DFT results

## monoclinic InPS4 [C2, monoclinic], As incorporated on the P sublattice, biaxial ε_∥ = +0.75% on (100), doping level 1/5
HSE06@PBE results
calculated largest energy gap near the Fermi level: 3.134 eV
calculated energy gap between occupied and unoccupied states: 3.134 eV
lab value: undoped InPS4 (I-4): band gap = 3.44 eV

## antifluorite Li2Se [Fm-3m], (111) surface, 17.4 Å film
r2SCAN+SOC results
γ_surf: 0.34 J/m^2

## In3Al3N4As2 [P3m1], neutral Al interstitial, 36-atom cell
DFT-r2SCAN results
maximum host-atom displacement Δr_max: 1.843 Å

## MgZnO2 [R3m], Cu substituting for Zn (site 2 of 2), 1 in 8
PBEsol+U+D3(BJ) results
net μ_spin per cell: 1 μ_B
max. atomic spin moment m_s: 0.554 μ_B

## tetragonal BaFe2PAs [I4mm, tetragonal]
WC results
remark: doubtful: it includes the strain energy of another functional's geometry
ΔH_f: -0.72 eV per atom

## rhombohedral Cu3TeS3Cl [R3m, rhombohedral], Br incorporated on the Cl sublattice, 1 in every 4 substituted
DFT-PBEsol results
calculated largest energy gap near the Fermi level: 0.759 eV
calculated energy gap between occupied and unoccupied states: 0.759 eV

## hexagonal SiO2 [P6222, hexagonal]
DFT-PBEsol results
remark: doubtful
hole conductivity effective mass (directional harmonic mean): 2.772 m_e

## Al3PAs2 [P3m1], (11-20) surface, 7.9 Å film
PBE+D3 results
ionisation energy: 5.48 eV

## marcasite FeS2 [Pnnm], As substituting for S, 1 in 16
DFT-r2SCAN results
net μ_spin per cell: 0.970 μ_B
max. atomic spin moment m_s: 0.306 μ_B

## Ti3VO8 [Cmmm], Bi substituting for Ti (site 1 of 2), 1 in 6
DFT-PBEsol results
lattice constant a: 6.527 Å
unit-cell parameter b: 6.656 Å
lattice parameter c: 6.001 Å
doped-site bond distance d_avg, averaged over the 6 nearest neighbours: 2.249 Å
ΔV/V (per-atom volumes): 6.596 %

## PtTe, (10-10) thin film, ~7 Å thick, outermost Te replaced by Se
SCAN results
density of states within about 0.2 eV of the Fermi energy: 0.628 states/eV per atom

## trigonal Al2PAs [P3m1, trigonal], neutral vacant As site (site 2 of 2), 32 atoms per supercell, pure elements as reference
DFT-PBE results
remark: doubtful
formation enthalpy: 3.80 eV

## Na2CdPb [F-43m], (110) surface, 10.6 Å film
DFT (LDA) results
remark: doubtful
density of states within about 0.2 eV of the Fermi energy: 0.187 states/eV per atom

## tetragonal SnPb3O4 [I4mm, tetragonal], 2D sheet, number of layers: 1
rev-vdW-DF2 results
remark: doubtful
ionisation energy: 5.15 eV

## tetragonal TaMo5 [P4/mmm, tetragonal]
MACE-MPA-0 (machine-learned potential) results
cell volume per atom: 16.1 Å³/atom

## orthorhombic Nb2WMo (010) [Cmm2, orthorhombic], 4.6 Å thick layer
DFT-PBE results
average nearest-neighbor distance: 2.647 Å
film thickness (nucleus to nucleus): 2.334 Å
shortest nearest-neighbor distance: 2.506 Å